Simulation summary

[DFT-PBE] ordered Mg₀.₅Zn₀.₅O (space group P3m1): static dielectric constant = 8
[PBE+D3(BJ)] BiSe (space group P2₁/c): formation enthalpy = -0.2 eV atom⁻¹ [observed: BiSe (P-3m1): formation enthalpy = -44 kJ/mol (298.15 K, solution calorimetry)]
[DFT-PBE] P2Se3, sheet, -1% uniaxial strain in its plane, at right angles to a shortest lattice vector (remark: doubtful: it relaxed to a cell whose proportions differ from the given one's by over 8%): directional harmonic mean hole mass ⟨1/mh*⟩⁻¹ = 3.461 m_0, strain energy Es = 0.391 meV/atom, uniaxial stress (tension positive) = -0.227 N/m
[SCAN] Pt2PdRuSi4 (space group Pm) (remark: doubtful: it includes the strain energy of another functional's geometry): formation enthalpy = -0.8 eV atom⁻¹
[PET-MAD-S 1.6 (machine-learned potential)] PdAuPb₄ (space group I422): V/N = 25 Å³/atom
[DFT-PBEsol] SnPb5C4Ge2 (space group P3m1), at 2 GPa: average DOS within approximately ±0.4 eV of the Fermi level = 0.241 states/eV per atom
[DFT-PBEsol] AgNbO₃ (space group R3c): effective mass of electrons = 1.05 m_0
[HSE06@PBE] InGaO3 (space group R3c): computed Eg (direct) = 3.608 eV [observed: InGaO3 (β-Ga2O3 type, C2/m): band gap = 3.3 eV (approximate)]
[rigid-ion Morse (force field)] ordered Sn₀.₂₅Si₀.₇₅O₂ (space group Cmmm), shear strain of +3.38% between the [010] and [001] directions: strain energy Es = 1.025 meV/atom, shearing stress = 1.762 GPa
[DFT-PBEsol] perovskite KZnF3 (space group Pm-3m), +1% uniaxial strain along [001] (remark: doubtful): directional harmonic mean hole mass ⟨1/mh*⟩⁻¹ = 1.092 m_0
[DFT-PBE] W₂Mo (space group P-3m1): softest optical mode frequency at q = 0 (negative if unstable) = 155.9 cm^-1
[DFT-PBE] TbCo3Ga2 (space group P6/mmm): V/N = 15 Å³/atom
[HSE06@PBE] NaLi2F3 (space group Immm), at 1.5 GPa: computed Eg (direct) = 9.956 eV
[DFT-PBEsol] LiFeAs₂O₇ (space group C2): largest on-site spin moment = 3.998 μ_B [observed: ordered moment = 4.28 μB (for Fe, incommensurate spiral structure, neutron powder diffraction)]
[DFT-PBE] OsSe₂ (space group Pa-3) (remark: without LO-TO splitting): highest-frequency Γ mode without LO–TO splitting = 263 cm^-1
[LAK] ordered GeS₀.₅Se₀.₅ (space group R-3m): computed band gap = 0.0 eV [observed: GeS0.5Se0.5 (alloy, Pnma): band gap = 1.38 eV (polarised absorption and photoreflectance)]
[DFT-PBEsol] PbSnSe₂ (space group R-3m): V/N = 27 Å³/atom
[DFT-PBEsol] ZnMnTe₂ (space group Pmmm): average DOS within approximately ±0.4 eV of the Fermi level = 0.308 states/eV per atom, largest on-site spin moment = 3.808 μ_B
[DFT-PBE] YScAlInN₄ (space group Cm), under uniaxial strain of -1.2% in the [001] direction: directional harmonic mean hole mass ⟨1/mh*⟩⁻¹ = 0.627 m_0, strain energy Es = 0.712 meV/atom, uniaxial stress (tension positive) = -1.425 GPa
[DFT-PBEsol] HfTiO2S2 (space group Cmmm), at 4 GPa: V/N = 15 Å³/atom
[SCAN] PbSnBr₄, 2D form: EA = 4.3 eV
[SevenNet-0 (machine-learned potential)] Sb₄N₃F₃ (space group C2/m): softest optical mode frequency at q = 0 (negative if unstable) = -220.4 cm^-1
[rSCAN] rutile RuO₂: computed band gap = 0.0 eV [observed: band gap = 0 eV (rutile, metallic, no gap)]
[LAK] Pb₂AlNbO₆ (space group P4/mmm): V/N = 13 Å³/atom
[DFT-PBEsol] Nb2GaC MAX phase (space group P63/mmc): computed band gap = 0.0 eV
[AM05] PdSe (space group P42/m): average DOS within approximately ±0.4 eV of the Fermi level = 0.224 states/eV per atom
[DFT-PBEsol] Ba₃GeO₄ (space group Pm-3m): directional harmonic mean hole mass ⟨1/mh*⟩⁻¹ = 0.849 m_0, VRH shear modulus G = 40.65 GPa, Hill-averaged Young's modulus = 105.0 GPa, single-crystal elastic constant C11 = 155.5 GPa, single-crystal elastic constant C12 = 48.37 GPa
[revPBE+D3(BJ)] GaAl₄As₄P (space group R3m): effective mass of electrons = 0.15 m_0
[DFT-PBE] ZrCr6Ga2Al4 (space group Immm): V/N = 14 Å³/atom
[DFT-r2SCAN] InLiO (space group C2/m), at p = 4 GPa: V/N = 15 Å³/atom
[DFT-PBE] ZnAl₂P₂I₂ (space group C2), C2 chemical order, 50% hetero-pairs: lattice parameter a = 8.029 Å, b lattice parameter = 11.60 Å, lattice parameter c = 5.803 Å, volumetric mass density = 3.620 g/cc, avg. NN distance rNN = 2.439 Å
[DFT-PBE] HfZrPdPtSi₂ (space group Pmc2₁), (010) in-plane biaxial strain of +1.6%: computed band gap = 0.0 eV